First-principles data

PBE predicts that CdMgSn2O6 [No. 146] has an atomic volume of 12.6 Å³/atom.
SevenNet-0 (machine-learned potential) gives MoWO6 [P4mm] an atomic volume of 14.5 Å³/atom.
r2SCAN predicts that cubic CsSrCl3 [No. 221] has an atomic volume of 36.4 Å³/atom.
MACE-MPA-0 (machine-learned potential) gives HfTiO4 [No. 113] an atomic volume of 11.7 Å³/atom.
PBE gives ZnCd7S4Se3Te [No. 6] an atomic volume of 27.8 Å³/atom.
PBE gives K2PtC2 [P-3m1] an atomic volume of 24.6 Å³/atom.
LDA gives rutile VO2 [No. 136] an atomic volume of 9.4 Å³/atom. Measurements on it find a volume of 9.77 Å³/atom (diffraction).
PBE gives BaSnHf2O6 [No. 38] an atomic volume of 14.7 Å³/atom.
PBEsol predicts that Sc2GeSiO7 [No. 8] has an atomic volume of 11.9 Å³/atom.
PBE+D3(BJ) predicts that CdZnP2S6 [No. 5] has an atomic volume of 20.4 Å³/atom.
r2SCAN gives Sn3Ge [No. 156] an atomic volume of 32.1 Å³/atom.
PBEsol gives HfGeSi4N8 [No. 6] an atomic volume of 11.7 Å³/atom.
MACE-MPA-0 (machine-learned potential) gives HfSnSi2O8 [No. 2] an atomic volume of 10.1 Å³/atom.
PBEsol gives Mg3Cu5 [No. 21] an atomic volume of 13.7 Å³/atom.
PBE predicts that AlGaP2 [No. 115] has an atomic volume of 20.9 Å³/atom.
r2SCAN gives bct Sn [No. 139] an atomic volume of 27.1 Å³/atom. When it is measured, the volume is 29.51 Å³/atom (diffraction).
GFN1-xTB (tight binding) gives InGaAl2P4 [No. 160] an atomic volume of 22.7 Å³/atom.
PBEsol gives CoCuAl3 [P3m1] an atomic volume of 13.8 Å³/atom.
MACE-MPA-0 (machine-learned potential) gives HfPtGe2 [No. 31] an atomic volume of 18.2 Å³/atom.
PBEsol predicts that LaIn3 [No. 221] has an atomic volume of 26.0 Å³/atom.
PET-MAD-S 1.6+D3(BJ) (machine-learned potential) gives In3Se2S [No. 8] an atomic volume of 28.3 Å³/atom.
MACE-MPA-0 (machine-learned potential) predicts that YGe2TaO8 [No. 119] has an atomic volume of 12.3 Å³/atom.
vdW-DF-C09 predicts that YAl3P2N2 [No. 8] has an atomic volume of 16.5 Å³/atom.
PET-OMat-S (machine-learned potential) gives KGdO2 [No. 166] an atomic volume of 17.0 Å³/atom.